Calculated properties

BaLaAg10 (Pmmm) by PET-MAD-S 1.6 (machine-learned potential) (remark: without LO-TO splitting) -> top optical phonon 167 cm-1
ZrTiAs₂ (No. 156), P3m1-ordered, unlike-pair fraction 23% by BLYP -> density of states within about 0.4 eV of the Fermi level 0.554 states/eV per atom, energy relative to the P-6m2 order with 27% unlike pairs 0.888 meV/atom
Sn₉Si₇ (No. 6) by PBEsol -> energy of formation 0.2 eV/atom
In₂Al₃NAs₄ (No. 160) by PBEsol -> lattice constant a 3.960 Å, lattice constant c 49.08 Å, density 4.665 g/cm³, mean distance to the nearest neighbour 2.347 Å
C11b niobium disilicide by LDA -> lowest optical phonon at the zone centre (negative if imaginary) 267.3 cm⁻¹
InGa2SbBi2 (P3m1), -0.75% biaxial strain in the (0001) plane by r2SCAN -> strain normal to the (0001) plane 0.424 %
Y₂Sc₅GaN₈ (No. 123), +2% isotropic strain within the (001) plane by r2SCAN -> lowest optical phonon at the zone centre (negative if imaginary) -193.1 cm⁻¹
V₄NbC₅ (No. 139) by PET-OMat-S (machine-learned potential) -> bulk modulus 274 GPa
LiBiO₂ (No. 99), +1.5% isotropic strain within the (100) plane by PBE+D3(BJ) -> volume 14 Å³/atom; vs expt.: unstrained LiBiO2 (Ibam): volume 14.51 Å³/atom (diffraction)
CuAu-type InGaAs₂ by optB88-vdW -> volume 27 Å³/atom
HfTiTaN₃ (No. 164), +0.75% isotropic strain within the (0001) plane by LDA -> strain normal to the (0001) plane -0.705 %
Cs2MnO3 (Cmce) by PBE+U -> lattice constant a 6.148 Å, lattice constant b 12.74 Å, lattice constant c 14.15 Å
BaCrMnO₄ (No. 31) by PBE+U -> lattice constant a 12.38 Å, lattice constant b 5.468 Å, lattice constant c 5.928 Å
zirconium(IV) silicate (No. 11) by PBEsol -> density 4.730 g/cm³, mean distance to the nearest neighbour 1.739 Å, lattice constant a 5.354 Å, lattice constant b 3.584 Å, lattice constant c 6.845 Å, β of the conventional cell 101.5 °; vs expt.: ZrSiO4 (zircon, I41/amd): density 4.68 g/cm³ (theoretical density)
Cu₂SSe (No. 156), -1% isotropic strain within the (0001) plane by PET-OMat-S (machine-learned potential) -> energy relative to the unstrained cell 2.149 meV/atom, mean in-plane stress, positive in tension -1.884 GPa
Co₂NiSi₆ (No. 71) by r2SCAN (remark: doubtful: it includes the strain energy of another functional's geometry) -> energy of formation -0.4 eV/atom